First-principles data

With r²SCAN, we obtain for ferroelectric lead bismuth niobate a volume of 14.1 Å³/atom. When it is measured, the volume is 13.79 Å³/atom (diffraction).
Calculations on NbO [Pm-3m] with r²SCAN yield a volume of 12.5 Å³/atom. Experimentally, it has a volume of 12.44 Å³/atom (diffraction).
Calculations on CuNbTe2 [P63mc] with r²SCAN yield a volume of 23.3 Å³/atom.
Calculations on Ca2SF2 [P-3m1] with r2SCAN+rVV10 yield a volume of 17.1 Å³/atom.
With r2SCAN+rVV10, we obtain for Ba6SbP3 [I-42d] a volume of 37.0 Å³/atom.
Calculations on Co21Ga2B6 [Fm-3m] with r²SCAN yield a volume of 9.7 Å³/atom.
Calculations on YZr4N4 [I4/m] with r²SCAN yield a volume of 14.0 Å³/atom.
With r²SCAN, we obtain for WAl [Pm-3m] a volume of 15.1 Å³/atom.
With r²SCAN, we obtain for NdScSb [I4/mmm] a volume of 27.6 Å³/atom.
With r²SCAN, we obtain for GaTi3N2 [P63/mmc] a volume of 11.8 Å³/atom.
Calculations on ZnGaAlO4 [Imma] with r²SCAN yield a volume of 9.9 Å³/atom.
Calculations on pyroxene-type BiGaO3 with r²SCAN yield a volume of 13.9 Å³/atom.